Calculated properties

Rb2SBr3I3 (R3m), +4.5% [0001]/[1-100] shear strain / DFT-LDA (remark: doubtful) / average electron effective mass 0.21 mₑ
tetragonal BaCu2S2 / PET-MAD-S 1.6 (machine-learned potential) / V/N 19.0 Å³ per atom; vs measured: BaCu2S2 (Pnma): volume 19.51 Å³/atom (diffraction)
SnHgSeTe (Pm) / PET-OMat-S (machine-learned potential) / formation energy from the elements -0.21 eV/atom
ordered Cu3Sn0.5Ge0.5 (Pmm2) / DFT (PBEsol) / V/N 13.0 Å³ per atom
Ga6PAs5 (P3m1) / PBEsol+D3(BJ) (remark: doubtful: it includes the strain energy of another functional's geometry) / formation energy from the elements -0.28 eV/atom
Al2BN3, sheet / DFT (PBE) / CBM depth below vacuum 2.10 eV
VTaGe4 (Pmc21) / DFT (PBEsol) / electronic density of states near the Fermi level (within about 0.4 eV) 0.569 states/eV per atom
ordered Zr0.5Ti0.5N (P-6m2) / rSCAN / electronic density of states near the Fermi level (within about 0.2 eV) 0.276 states/eV per atom / Fermi velocity averaged over the Fermi surface 4.177 10⁵ m/s
tetragonal perovskite barium titanate, +1% equibiaxial strain in (110) / BLYP (remark: doubtful: it relaxed to a cell whose proportions differ from the given one's by over 8%) / V/N 14.7 Å³ per atom; vs measured: unstrained BaTiO3 (P4mm): volume 12.86 Å³/atom (diffraction)
potassium chloride, external pressure of 4 GPa / GW (G0W0@LDA) / calculated min. direct gap 8.574 eV; vs measured: KCl (Fm-3m) at ambient pressure: band gap 8.69 eV
PbSiGe2 (Pmm2) / DFT-LDA / wavenumber of the lowest-lying optical phonon at the Brillouin zone centre (negative if imaginary) 58.85 cm^-1
Ni3Cu2SnO8 (P63mc) / PBE+U / formation energy from the elements -1.21 eV/atom
low cristobalite (silica), +2.25% [110]/[001] shear strain / MACE-MPA-0+D3(BJ) (machine-learned potential) (remark: without LO-TO splitting) / highest-frequency Γ mode without LO–TO splitting 1146 cm^-1; vs measured: unstrained SiO2 (P41212): highest zone-centre phonon 1196 cm⁻¹ (powder, infrared spectroscopy)
Sn (Fm-3m) / DFT (PBEsol) / bulk elastic modulus 54 GPa; vs measured: Sn (β, I41/amd): bulk modulus 58.2 GPa (293 K)
SnSi5C6 (P3m1), external pressure of 3 GPa / DFT (PBE) / average electron effective mass 0.41 mₑ
Na2PdF6 (Fm-3m) / DFT-LDA (remark: doubtful) / harmonic mean of the directional hole effective masses 2.882 mₑ